{"compound": "YLaH₆O₆", "space_group": "No. 174", "system": "neutral hydrogen-site vacancy (V_H) (site 2 of 2), 28-atom cell, chemical potentials of the pure elements", "method": "r2SCAN", "formation enthalpy [eV]": 2.70}
{"compound": "NaLiNb2Br12", "space_group": "Pc", "method": "PBE+D3(BJ)", "mean atomic volume [Å3/atom]": 28.7}
{"compound": "gallium orthophosphate (GaPO₄)", "space_group": "No. 82", "system": "(1 0 0) slab, 4.9 Å slab", "method": "HSE06@PBE", "computed lowest direct bandgap [eV]": 4.906, "expt.": "bulk GaPO4 (P3121): band gap = 7.1 eV"}
{"compound": "orthorhombic nickel germanide", "system": "(0 0 1) slab, 5.7 Å slab", "method": "PBEsol", "γ_surf [J m⁻²]": 1.60}
{"compound": "AlNiAg", "space_group": "No. 107", "system": "(1 1 0) slab, 6.4 Å slab", "method": "r2SCAN", "work function Φ [eV]": 4.61}
{"compound": "Ga₅InN₆", "space_group": "No. 157", "system": "(101̄0) slab, 14.6 Å slab", "method": "HSE06@PBE", "computed lowest direct bandgap [eV]": 2.639}
{"compound": "SnGeSeTe", "space_group": "No. 8", "method": "PBEsol", "remark": "doubtful: the gap is so narrow that the bands may be crossed or inverted", "computed energy band gap [eV]": 0.03}
{"compound": "CoMnV₂", "space_group": "No. 123", "method": "MACE-MPA-0 (machine-learned potential)", "mean atomic volume [Å3/atom]": 12.0}
{"compound": "pyrite-type palladium diselenide", "system": "(0 0 1) slab, 6.3 Å slab", "method": "PBEsol", "remark": "doubtful: it includes the strain energy of another functional's geometry", "γ_surf [J m⁻²]": 0.45}
{"compound": "orthorhombic CrVO4", "space_group": "Cmcm", "system": "Hf substituting for V, 16.7% Hf", "method": "r2SCAN", "length of lattice vector a [Å]": 5.612, "lattice parameter b [Å]": 8.301, "c-axis length [Å]": 6.017, "mean distance between the dopant and its 4 nearest neighbours [Å]": 1.929, "relative change in volume per atom [%]": 1.256}
{"compound": "CoNi2Cu3", "space_group": "Pmmm", "method": "MACE-MPA-0 (machine-learned potential)", "E_f [eV atom⁻¹]": 0.01}
{"compound": "Mo₃SSe₄Te", "space_group": "No. 8", "system": "phosphorus substitutional on selenium (P_Se) (site 1 of 4), 1 in every 12 substituted", "method": "HSE06", "remark": "doubtful", "net spin magnetization integrated over the cell [μ_B]": 0.250, "maximum atom-resolved spin moment [μ_B]": 0.043}
{"compound": "Al₂GaInN₄", "space_group": "No. 111", "system": "neutral antisite indium on the aluminum sublattice (In_Al), 32-atom cell, chemical potentials of the pure elements", "method": "PBE", "formation enthalpy [eV]": 3.18}
{"compound": "MoTiN₂", "space_group": "No. 156", "system": "phosphorus substitutional on nitrogen (P_N) (site 4 of 4), dopant: P, 6.25%", "method": "PBE", "density of states within about 0.4 eV of the Fermi energy [states/eV per atom]": 0.519, "spin polarization near EF [%]": -2.18, "net spin magnetization integrated over the cell [μ_B]": 1.765, "maximum atom-resolved spin moment [μ_B]": 0.240}
{"compound": "MoZnBa₂O₆", "space_group": "No. 225", "system": "neutral antisite zinc on the molybdenum sublattice (Zn_Mo), 40-atom simulation cell", "method": "r2SCAN", "avg. 1NN radial relaxation around the defect (+ outward, − inward) [Å]": 0.140, "largest displacement of a host atom [Å]": 0.140}
{"compound": "Nb₄Ta₄C₅P₃", "space_group": "No. 8", "method": "rev-vdW-DF2", "remark": "doubtful: it includes the strain energy of another functional's geometry", "E_f [eV atom⁻¹]": -0.33}
{"compound": "Ti₃ZrSi₈", "space_group": "No. 21", "system": "neutral titanium-site vacancy (V_Ti) (site 1 of 2), 24-atom cell, chemical potentials of the pure elements", "method": "PBE", "formation enthalpy [eV]": 3.97}
{"compound": "rutile hafnium dioxide", "space_group": "No. 136", "system": "(0 0 1) slab, 8.0 Å slab", "method": "PBE", "electron affinity (EA) [eV]": 2.00, "expt.": "HfO2 (phase not stated): electron affinity = 2.5 eV"}
{"compound": "CdMgS₂O₈", "space_group": "No. 38", "system": "nitrogen substitutional on oxygen (N_O) (site 2 of 4), dopant: N, 6.25%", "method": "HSE06@PBE", "computed E_LUMO − E_HOMO [eV]": 2.973, "net spin magnetization integrated over the cell [μ_B]": 1, "maximum atom-resolved spin moment [μ_B]": 0.274}
{"compound": "cesium (Cs)", "system": "(110) surface slab, ~8 Å thick", "method": "PBE", "density of states within about 0.2 eV of the Fermi energy [states/eV per atom]": 1.195}
{"compound": "AlRu₂Nb", "space_group": "No. 123", "method": "WC", "density of states within about 0.4 eV of the Fermi energy [states/eV per atom]": 0.331}
{"compound": "BiSb₃SeTe₅", "space_group": "No. 8", "method": "PBE+D3", "computed E_LUMO − E_HOMO [eV]": 0.162}
{"compound": "PdIrGe", "space_group": "No. 129", "method": "r2SCAN", "density of states within about 0.4 eV of the Fermi energy [states/eV per atom]": 0.633}
{"compound": "SnSiGe2", "space_group": "R3m", "system": "(11-20) surface, 4.1 Å film, hydrogen-capped", "method": "PBEsol", "nucleus-to-nucleus film thickness excluding hydrogen atoms [Å]": 2.141, "smallest separation between two non-hydrogen atoms [Å]": 2.390}